{"compound": "AlB2-type ZrB₂", "space_group": "P6/mmm, No. 191", "method": "PBEsol", "electron-phonon resistivity at 300 K [μΩ-cm]": 5, "experiment": "resistivity 10 μΩ cm (AlB2-type hexagonal, ceramic, 300 K, four-probe ac resistivity)"}
{"compound": "hafnium niobium carbide HfNbC₂", "space_group": "P4/mmm, No. 123", "system": "superlattice with a 1 + 1 repeat", "method": "PBEsol", "electron-phonon resistivity at 300 K [μΩ-cm]": 19}
{"compound": "alpha-Ca", "method": "PBEsol", "electron-phonon resistivity at 300 K [μΩ-cm]": 10, "experiment": "resistivity 3.42 μΩ cm (298 K)"}
{"compound": "scandium indium boride Sc₃InB", "space_group": "Pm3̄m, No. 221", "system": "in the Sc₃InN lattice", "method": "PBEsol", "electron-phonon resistivity at 300 K [μΩ-cm]": 84}
{"compound": "B32 LiAl", "system": "uniaxial [110] strain of +2%, laterally clamped", "method": "PBEsol", "remark": "doubtful: the k-mesh, or the interpolation on it, may be too coarse", "electron-phonon resistivity at 300 K [μΩ-cm]": 34, "experiment": "unstrained LiAl (Fd-3m): resistivity 21 μΩ cm (295 K)"}
{"compound": "titanium molybdenum nitride TiMoN", "space_group": "I4̄m2, No. 119", "method": "PBEsol", "electron-phonon resistivity at 300 K [μΩ-cm]": 51}
{"compound": "Ti3W3Al2", "space_group": "R32", "method": "PBEsol", "remark": "doubtful", "electron-phonon resistivity at 300 K [μΩ-cm]": 164}
{"compound": "hcp Ag", "space_group": "P63/mmc", "system": "at 4.5 GPa", "method": "PBEsol", "electron-phonon resistivity at 300 K [μΩ-cm]": 2, "experiment": "Ag (Fm-3m) at ambient pressure: resistivity 1.6 μΩ cm (300 K)"}
{"compound": "fcc Ir", "space_group": "Fm3̄m, No. 225", "system": "+3% equibiaxial strain in (001), other strain components zero", "method": "PBEsol", "electron-phonon resistivity at 300 K [μΩ-cm]": 6, "experiment": "unstrained Ir (Fm-3m): resistivity 5.3 μΩ cm (293 K)"}
{"compound": "tantalum silicide Ta₂Si", "space_group": "I4/mcm, No. 140", "system": "at 4 GPa", "method": "PBEsol", "electron-phonon resistivity at 300 K [μΩ-cm]": 36, "experiment": "Ta2Si (I4/mcm) at ambient pressure: resistivity 124 μΩ cm (293 K)"}
{"compound": "MAX-phase Ti₂AlN", "system": "at 5 GPa", "method": "PBEsol", "electron-phonon resistivity at 300 K [μΩ-cm]": 16, "experiment": "Ti2AlN (211 MAX phase, P63/mmc) at ambient pressure: resistivity 34.3 μΩ cm (300 K, sample b, residual resistivity ratio 2.8)"}
{"compound": "alpha-Ta2C", "space_group": "P-3m1", "system": "-3.6% biaxial strain in the (0001) plane, other dimensions held", "method": "PBEsol", "electron-phonon resistivity at 300 K [μΩ-cm]": 12, "experiment": "unstrained Ta2C (P-3m1): resistivity 49 μΩ cm (293 K)"}
{"compound": "Ba-Au compound BaAu₂", "space_group": "P6/mmm, No. 191", "system": "ε_biax = -0.5% in the (101̄0) plane", "method": "PBEsol", "electron-phonon resistivity at 300 K [μΩ-cm]": 19}
{"compound": "aluminum molybdenum carbide AlMoC₂", "space_group": "P6̄m2, No. 187", "method": "r2SCAN", "electron-phonon resistivity at 300 K [μΩ-cm]": 11}
{"compound": "In", "space_group": "I4/mmm", "system": "at 1 GPa", "method": "PBEsol", "electron-phonon resistivity at 300 K [μΩ-cm]": 7, "experiment": "In (body-centred tetragonal, I4/mmm) at ambient pressure: resistivity 8.37 μΩ cm (293 K)"}
{"compound": "D022-TiGa₃", "method": "r2SCAN", "electron-phonon resistivity at 300 K [μΩ-cm]": 12}
{"compound": "rocksalt ZrN", "space_group": "Fm3̄m, No. 225", "method": "r2SCAN", "electron-phonon resistivity at 300 K [μΩ-cm]": 15, "experiment": "resistivity 13.6 μΩ cm (NaCl type, 298 K)"}
{"compound": "nickel indium nitride Ni₃InN", "space_group": "Pm3̄m, No. 221", "method": "PBEsol", "remark": "doubtful", "electron-phonon resistivity at 300 K [μΩ-cm]": 32}
{"compound": "AuGa2", "space_group": "Fm-3m", "system": "at 10 GPa", "method": "PBEsol", "remark": "doubtful", "electron-phonon resistivity at 300 K [μΩ-cm]": 8, "experiment": "AuGa2 (Fm-3m) at ambient pressure: resistivity 13 μΩ cm (295 K, quoted from Jan et al.)"}
{"compound": "Pt2Ga3", "space_group": "P-3m1", "system": "on the lattice of Pt2Al3", "method": "PBEsol", "electron-phonon resistivity at 300 K [μΩ-cm]": 15}
{"compound": "hafnium zirconium nitride HfZrN₂", "space_group": "P6̄m2, No. 187", "method": "r2SCAN", "electron-phonon resistivity at 300 K [μΩ-cm]": 20}
{"compound": "C15 HfW₂", "space_group": "Fd3̄m, No. 227", "system": "-0.5% [111] uniaxial strain", "method": "PBEsol", "electron-phonon resistivity at 300 K [μΩ-cm]": 11}
{"compound": "fluorite-type PtAl₂", "system": "ε_biax = +1.6% in the (110) plane", "method": "PBEsol", "electron-phonon resistivity at 300 K [μΩ-cm]": 7}
{"compound": "NbW", "space_group": "P4/nmm", "system": "4 + 4 superlattice", "method": "PBEsol", "electron-phonon resistivity at 300 K [μΩ-cm]": 9}
{"compound": "ZrNbCN", "space_group": "P3m1", "method": "PBEsol", "electron-phonon resistivity at 300 K [μΩ-cm]": 21}
{"compound": "Ti-W-Mo-Ni compound TiWMoNi", "space_group": "F4̄3m, No. 216", "method": "r2SCAN", "electron-phonon resistivity at 300 K [μΩ-cm]": 50}
{"compound": "AlB2-type TiB2", "space_group": "P6/mmm", "system": "-4.5% biaxial strain in the (0001) plane, other dimensions held", "method": "PBEsol", "electron-phonon resistivity at 300 K [μΩ-cm]": 4, "experiment": "unstrained TiB2 (P6/mmm): resistivity 7 μΩ cm"}
{"compound": "La-Al compound LaAl₄", "space_group": "I4/mmm, No. 139", "method": "PBEsol", "electron-phonon resistivity at 300 K [μΩ-cm]": 20}
{"compound": "Na", "space_group": "Im-3m", "method": "r2SCAN", "electron-phonon resistivity at 300 K [μΩ-cm]": 3, "experiment": "resistivity 4.77 μΩ cm (bcc, 293 K)"}
{"compound": "niobium carbide NbC", "space_group": "P6₃/mmc, No. 194", "system": "in the NbN lattice", "method": "PBEsol", "electron-phonon resistivity at 300 K [μΩ-cm]": 33, "experiment": "unstrained NbC (Fm-3m): resistivity 35 μΩ cm (295 K, handbook value)"}
{"compound": "Ti-Cu-Ga compound Ti₂CuGa", "space_group": "P4/mmm, No. 123", "system": "in the Ti₂CuAl lattice", "method": "PBEsol", "electron-phonon resistivity at 300 K [μΩ-cm]": 29}
{"compound": "tungsten vanadium carbide WVC", "space_group": "I4̄m2, No. 119", "method": "PBEsol", "electron-phonon resistivity at 300 K [μΩ-cm]": 43}